DFT results

Task: estimate the r2SCAN+rVV10 result for Tl2HgO2 [Pnnm, No. 58].
Answer: average volume per atom 21 A^3/atom

Q: What does r2SCAN+rVV10 give for RbSrLaI6 [P312, No. 149]?
A: The average volume per atom is 53 A^3/atom.

Q: What does r²SCAN give for Lu2Ni14As3 [R3m]?
A: The average volume per atom is 12 A^3/atom.

Task: estimate the r2SCAN+rVV10 result for CsNbN2 [I-42d, No. 122].
Answer: average volume per atom 21 A^3/atom

Q: What does r2SCAN+U give for KLaFeO3Cl [P4/nmm]?
A: The average volume per atom is 17 A^3/atom.

Task: estimate the r²SCAN result for GdZn3 [Pm-3m, No. 221].
Answer: average volume per atom 19 A^3/atom

Q: What does r²SCAN give for YPd2Si [Pnma]?
A: The average volume per atom is 18 A^3/atom.

Task: estimate the r2SCAN+U result for Cd2VO3(PO4) [Cm, No. 8].
Answer: average volume per atom 13 A^3/atom

Task: estimate the r²SCAN result for Ba5Ir5Ga [Amm2, No. 38].
Answer: average volume per atom 29 A^3/atom

Task: estimate the GGA-PBE result for TiFeB [P-62m].
Answer: average volume per atom 10 A^3/atom

Task: estimate the r²SCAN result for TiWCo2Ge2 [I-42d, No. 122].
Answer: average volume per atom 15 A^3/atom

Task: estimate the r2SCAN+rVV10 result for LuCuSe2 [P3m1, No. 156].
Answer: average volume per atom 22 A^3/atom

Q: What does r²SCAN give for Rb2OsO4 [P63/mcm, No. 193]?
A: The average volume per atom is 18 A^3/atom.

Task: estimate the r²SCAN result for RhIrSi [Pnma, No. 62].
Answer: average volume per atom 13 A^3/atom

Q: What does r²SCAN give for RbKNa4P2 [P4/mmm, No. 123]?
A: The average volume per atom is 24 A^3/atom.

Task: estimate the r²SCAN result for ThNi4Si [Cmmm, No. 65].
Answer: average volume per atom 14 A^3/atom

Q: What does r²SCAN give for RbFe4Ni3As2 [R-3m, No. 166]?
A: The average volume per atom is 16 A^3/atom.

Task: estimate the r²SCAN result for Ca5Ir9B2Sb2 [P-6m2, No. 187].
Answer: average volume per atom 17 A^3/atom

Q: What does GGA-PBE give for L12 YPt3 [Pm-3m, No. 221]?
A: The average volume per atom is 18 A^3/atom.
As measured, it has a volume of 16.93 Å³/atom (diffraction).

Task: estimate the r²SCAN result for LiCoS2 [I-42d].
Answer: average volume per atom 19 A^3/atom

Task: estimate the r²SCAN result for Gd2Au3Bi3 [Imm2, No. 44].
Answer: average volume per atom 29 A^3/atom

Q: What does r²SCAN give for Ta5Zn18 [P4/mmm, No. 123] (nonmagnetic calculation)?
A: The average volume per atom is 15 A^3/atom.

Task: estimate the GGA-PBE result for Ta2Mo3B4 [P-6m2, No. 187].
Answer: average volume per atom 11 A^3/atom

Q: What does r2SCANh give for CuAl2PN4 [I-42m, No. 121]?
A: The average volume per atom is 10 A^3/atom.